{"compound": "triclinic CuHfHgNaSSe3", "space_group": "P1", "method": "TASK", "remark": "doubtful", "conduction-band effective mass [mₑ]": 0.61}
{"compound": "MgZnSe2", "space_group": "P-4m2", "method": "PET-OMat-S (machine-learned potential)", "average lattice thermal conductivity at 300 K [W m-1 K-1]": 13.26, "phonon thermal conductivity perpendicular to the c-axis at 300 K [W m-1 K-1]": 13.85, "κ_L,c(300 K) [W m-1 K-1]": 12.07, "direction-averaged lattice contribution to the thermal conductivity at 300 K with every element isotopically pure [W m-1 K-1]": 14.01}
{"compound": "Nb3Au2", "space_group": "I4/mmm", "method": "PET-OMat-S (machine-learned potential)", "volume [A^3/atom]": 18, "experimental value": "volume = 17.34 Å³/atom (diffraction)"}
{"compound": "orthorhombic Ag2NbTa2W", "space_group": "Cmmm", "method": "HSE06", "wavenumber of the lowest-lying optical phonon at the Brillouin zone centre (negative if imaginary) [cm⁻¹]": 49.41}
{"compound": "Al3GaP2AsSb", "space_group": "Pmm2", "method": "PBEsol", "conduction-band effective mass [mₑ]": 0.27}
{"compound": "hexagonal AlCu2GaO4", "space_group": "P-6m2", "method": "PBEsol", "remark": "doubtful", "phonon thermal conductivity perpendicular to the c-axis at 300 K [W m-1 K-1]": 26.25}
{"compound": "orthorhombic At3BrN4Sn4", "space_group": "Fmm2", "method": "HSE06+D3(BJ)", "volume [A^3/atom]": 23}
{"compound": "rhombohedral N2Sc3", "space_group": "R-3m", "method": "PET-OMat-S (machine-learned potential)", "volume [A^3/atom]": 14}
{"compound": "marcasite-type ruthenium diarsenide", "space_group": "Pnnm", "system": "uniaxial [001] strain of +1%", "method": "r2SCAN", "d_max from As to its first coordination shell [Å]": 2.486, "average strain perpendicular to the loading direction [%]": -0.173}
{"compound": "Zr8AgAuIn2", "space_group": "C2/m", "system": "+3% biaxial strain in the (001) plane, other dimensions held", "method": "HSE06", "mean density of states in a window of roughly ±0.4 eV centred on E_F [states/eV per atom]": 0.757, "average in-plane stress (σ_xx + σ_yy)/2 (tensile > 0) [GPa]": 5.487}
{"compound": "tetragonal CoHfNiSi2", "space_group": "I-4m2", "method": "rVV10", "total magnetic moment per atom [μB per atom]": 0.2}
{"compound": "monoclinic As2Mg2PSbSi2", "space_group": "C2", "method": "HSE06", "theoretical E_g [eV]": 1.6}
{"compound": "monoclinic S3Se2Sn6Te", "space_group": "Cm", "method": "r2SCAN", "volume [A^3/atom]": 28}
{"compound": "orthorhombic AsMoP", "space_group": "Cmc2_1", "method": "BEEF-vdW", "volume [A^3/atom]": 16}
{"compound": "Y2SSe2", "space_group": "Immm", "system": "+1.5% biaxial strain in the (100) plane", "method": "HSE06", "theoretical E_g [eV]": 2.0}
{"compound": "tetragonal Pd5Se2Sn", "space_group": "I4/mmm", "method": "rVV10", "second-order elastic constant C33 [GPa]": 63.52, "second-order elastic constant C44 [GPa]": 29.20, "ν (Hill average)": 0.283}